First-principles data

PBEsol run on Zr2AgZn (P4/mmm, no. 123) (remark: without LO-TO splitting) finished: highest Γ-point phonon frequency = 189 cm^-1
r2SCAN run on rocksalt SrO, (001)-plane biaxial strain: -1.6% (remark: without LO-TO splitting) finished: highest Γ-point phonon frequency = 248 cm^-1; vs experiment: unstrained SrO (Fm-3m): highest zone-centre phonon = 227 cm⁻¹ (infrared dielectric response)
BEEF-vdW run on 3C-AlN, +1.2% [001]/[110] shear strain (remark: without LO-TO splitting) finished: highest Γ-point phonon frequency = 645 cm^-1; vs experiment: AlN (F-43m): highest zone-centre phonon = 646 cm⁻¹ (film, infrared spectroscopic ellipsometry)
PBEsol run on Cd2HgZn3Se6 (P3m1, no. 156) (remark: without LO-TO splitting) finished: highest Γ-point phonon frequency = 232 cm^-1
r2SCAN+D3(BJ) run on beta-GaTe, ε_[1-100] = -2.4%, uniaxial (remark: without LO-TO splitting) finished: highest Γ-point phonon frequency = 291 cm^-1; vs experiment: GaTe (P63/mmc): highest zone-centre phonon = 287.1 cm⁻¹ (film, micro-Raman)
PBEsol run on Cd3Zn2SSe4 (R3m) (remark: without LO-TO splitting) finished: highest Γ-point phonon frequency = 286 cm^-1
PBEsol run on Cs3NaMoWO8 (P3m1, no. 156), (0001)-plane biaxial strain: -0.5% (remark: without LO-TO splitting) finished: highest Γ-point phonon frequency = 926 cm^-1
PBEsol run on SrAgO2 (P4/mmm, no. 123), under uniaxial strain of +1.6% in the [001] direction, other dimensions fixed (remark: without LO-TO splitting) finished: highest Γ-point phonon frequency = 564 cm^-1
PBEsol run on TaAu6Al (P4/mmm), on the lattice of TaPt6Al (remark: without LO-TO splitting) finished: highest Γ-point phonon frequency = 262 cm^-1
PBEsol run on Tl2Ag2SeTe (P-6m2) (remark: without LO-TO splitting) finished: highest Γ-point phonon frequency = 171 cm^-1
SevenNet-0 (machine-learned potential) run on Ta2AgCu5 (P4/mmm, no. 123) (remark: without LO-TO splitting) finished: highest Γ-point phonon frequency = 220 cm^-1
HSE06 run on ZnMoO4 (P2/c, no. 13), ε_[001] = +3%, uniaxial (remark: without LO-TO splitting) finished: highest Γ-point phonon frequency = 916 cm^-1; vs experiment: unstrained ZnMoO4 (P2/c): highest zone-centre phonon = 878 cm⁻¹ (powder, FT-Raman)